DFT results

With HSEsol, we obtain for iron sulfarsenide [P21/c, No. 14] (-1.5% biaxial strain in the (100) plane) (remark: doubtful) a calculated band gap of 1.37 eV. Experimentally, unstrained FeAsS (P21/c) has a band gap of 0.78 eV.

Calculations on ordered W0.5Mo0.5N [Pmm2, No. 25] (-1% uniaxial strain along [100]) with DFT (r2SCAN) yield a calculated band gap of 0.00 eV.

With HSE06@PBE, we obtain for potassium hexabromoselenate(IV) [Fm-3m, No. 225] (+0.75% biaxial strain in the (001) plane) a calculated band gap of 2.42 eV.

Calculations on sodium indate [R-3m, No. 166] (+0.8% biaxial strain in the (0001) plane) with HSE06@PBE yield a calculated band gap of 3.21 eV. In the lab, unstrained NaInO2 (R-3m) shows a band gap of 3.85 eV (powder, diffuse reflectance).